Simulation summary

crystal & space group & case & functional & remark & result & observed \\
\hline
WMoCo$_6$ & P$\bar{6}$m2 & ε$_{biax}$ = +1% in the (0001) plane, all other strains zero & PBEsol & - & average nearest-neighbor distance ⟨d$_{NN}$⟩ 2.487 angstrom; d$_{min}$(W–first shell) 2.529 angstrom; longest W–X distance (X = first-shell neighbor) 2.551 angstrom & - \\
Cr$_2$I$_2$ClBr$_3$ & - & freestanding sheet, strained -0.5% along both in-plane axes & HSE06 & doubtful & EA 4.59 eV & - \\
antifluorite PtK2Cl6 & - & - & TPSS & - & V/N 28.5 Å3/atom & volume 24.95 Å³/atom (8 K, diffraction) \\
Fe$_7$Pd & Im$\bar{3}$m & - & MACE-MPA-0 (machine-learned potential) & without LO-TO splitting & maximum zone-center phonon frequency (no LO-TO splitting) 273 1/cm & - \\
K$_4$ZnAsP & R3m & under uniaxial strain of -1.5% in the [11$\bar{2}$0] direction & r²SCAN & - & lattice parameter along the a axis 5.683 angstrom; lattice constant c 26.53 angstrom; mass density 2.222 g cm⁻³; average nearest-neighbor distance ⟨d$_{NN}$⟩ 2.856 angstrom; d$_{min}$(Zn–first shell) 2.192 angstrom; longest Zn–X distance (X = first-shell neighbor) 2.288 angstrom & - \\
ZnO & F$\bar{4}$3m & - & HSE06 & - & theoretical band-gap energy 2.37 eV & band gap 3.27 eV (zinc blende) \\
Zr2TiMoN4 & I-4m2 & - & SCAN & - & density of states N(E) averaged over approximately E$_F$ ± 0.2 eV 0.549 states/eV per atom & - \\
WMoS$_2$Se$_2$ & P$\bar{6}$m2 & biaxially strained by -3% in the (0001) plane & PBE+D3(BJ) & - & lowest zone-center optical phonon frequency (negative if imaginary) 35.07 1/cm & - \\
HgTe & F-43m & - & PBE & - & V/N 36.7 Å3/atom & volume 33.70 Å³/atom (diffraction) \\
Ba$_2$ZrSnO$_6$ & P4/mmm & - & WC & doubtful & direction-averaged hole mass m$_h$ (harmonic mean) 1.137 m_e & - \\
Ti2V2Mn2FeCo & P4mm & +1% uniaxial strain along [001] & PBEsol & - & magnetic moment 0.08 μB per atom & - \\
Sc$_4$AlGaN$_6$ & C2/m & ε$_{biax}$ = +2.4% in the (001) plane, all other strains zero & PBEsol & - & effective mass of electrons 0.36 m_e & - \\
fcc Co & - & - & WC & - & V/N 10.4 Å3/atom & volume 11.13 Å³/atom (291 K, diffraction) \\
YScAl$_2$N$_4$ & Pmm2 & - & LAK & - & effective mass of electrons 0.40 m_e & - \\
In$_3$Ga$_2$AlSb$_6$ & P3m1 & - & PET-OMat-S (machine-learned potential) & - & E$_{form}$ -0.11 eV/atom & - \\
Pb3ZrTi2O9 & P4/mmm & - & PBE+U & doubtful & direction-averaged hole mass m$_h$ (harmonic mean) 1.633 m_e & - \\
AuAgPb$_2$ & Fm$\bar{3}$m & - & PBEsol & - & stiffness matrix element C44 14.77 GPa; VRH Poisson's ratio 0.441 & - \\
Ga$_3$AlPAs$_3$ & Cm & ε$_{biax}$ = +2.4% in the (010) plane, all other strains zero & PBE0@PBE & - & theoretical band-gap energy 1.97 eV & - \\
InGaPAs & P3m1 & - & r2SCAN+D3(BJ) & - & theoretical min. direct gap 0.573 eV & - \\
CaCdF$_4$ & R$\bar{3}$m & - & PBE & - & lattice parameter along the a axis 3.888 angstrom; lattice constant c 19.12 angstrom; mass density 4.548 g cm⁻³; average nearest-neighbor distance ⟨d$_{NN}$⟩ 2.382 angstrom; d$_{min}$(F–first shell) 2.382 angstrom; longest F–X distance (X = first-shell neighbor) 2.389 angstrom & - \\
Si$_7$C$_3$ & R3m & biaxially strained by -1.5% in the (0001) plane & PBE & doubtful & strain energy 3.511 meV atom⁻¹ & - \\
Si$_2$GeSn & P3m1 & - & PBE & - & V/N 24.5 Å3/atom & - \\
Pb$_2$ZrSnSe$_6$ & Cm & - & r²SCAN & - & theoretical band-gap energy 1.02 eV & - \\
B$_4$NPAs$_2$ & R3m & - & LDA & doubtful: it includes the strain energy of another functional's geometry & E$_{form}$ -0.15 eV/atom & - \\